Computed values

With PBE+D3, we obtain for the orthorhombic InGa2Al2P5 (100) surface (space group Imm2, no. 44) (d_slab = 7.8 Å) a calculated band gap of 1.11 eV.
Calculations on CaAl2Si2-type BaCd2As2 (space group P-3m1, no. 164) with r²SCAN yield a lattice constant a of 4.546 Å, a lattice constant c of 7.738 Å, a density of 6.138 g/cm³, a mean distance to the nearest neighbour of 2.866 Å and a shortest distance between two atoms of 2.751 Å. As measured, it has a = 4.513, c = 7.674 Å.
With rev-vdW-DF2, we obtain for a 2D slab of rhombohedral ordered MoSe1.75S0.25 (space group R3m, no. 160) (2 layers thick) (remark: doubtful) an electron affinity of 4.10 eV.
With PET-OMat-S (machine-learned potential), we obtain for the (100) surface of CrGeTe2 (space group Pnnm) (10.2 Å film) a surface energy of 0.24 J/m2.
With GGA-PBEsol, we obtain for O3-type sodium thiochromite a volume of 17.4 Å³/atom. Experimentally, it has a volume of 17.77 Å³/atom (300 K, diffraction).
Calculations on tetragonal FeCu4Al5 (space group P4/mmm, no. 123) with GGA-PBEsol yield a lattice constant a of 2.919 Å and a lattice constant c of 14.73 Å.
Calculations on trigonal ordered CdS0.5Te0.5 (space group P3m1, no. 156) with GGA-PBEsol yield a volume of 29.2 Å³/atom.
Calculations on MoSeTe (space group Cm) with LDA (remark: doubtful: it includes the strain energy of another functional's geometry) yield an energy of formation of -0.47 eV/atom.
With GGA-PBEsol, we obtain for monoclinic In2Ga3AlSbAs5 (space group Cm, no. 8) a mean distance from As to its 4 nearest neighbours of 2.524 Å and a mean distance from Sb to its 4 nearest neighbours of 2.685 Å.
With r²SCAN, we obtain for tetragonal LiAgS (space group I4/mmm, no. 139) a highest zone-centre vibration of the computed cell of 459.9 cm⁻¹.
Calculations on bcc elemental barium with GGA-PBE yield a bulk modulus of 9 GPa. When it is measured, the bulk modulus is 10.3 GPa (bcc, 298 K, annealed).
With MACE-MPA-0 (machine-learned potential), we obtain for a neutral vacant zirconium site (VZr) in monoclinic ordered Hf0.6Zr0.4N (space group C2/m, no. 12) (30 atoms per supercell, pure elements as reference) a defect formation energy of 2.25 eV.
With r²SCAN, we obtain for a neutral vacant fluorine site (VF) in a sheet of SrBiTe2F (20-atom supercell) (remark: doubtful: the moment doesn't fit the electron count, so bands are partly filled on this k-mesh) a net spin moment of the cell of 0.778 μB and a largest spin moment on one atom of 0.080 μB.
With HSE06@PBE, we obtain for a sheet of SnPtSSe3 (space group Pm) (1 layer) a calculated smallest direct gap of 1.798 eV.
Calculations on the trigonal In3P2As (11-20) surface (space group P3m1, no. 156) (d_slab = 6.3 Å) with LDA yield an electron affinity of 4.88 eV.
With GGA-PBE, we obtain for the rhombohedral TaSiC2 (11-20) surface (space group R3m, no. 160) (d_slab = 4.8 Å) a density of states within about 0.2 eV of the Fermi level of 0.291 states/eV per atom.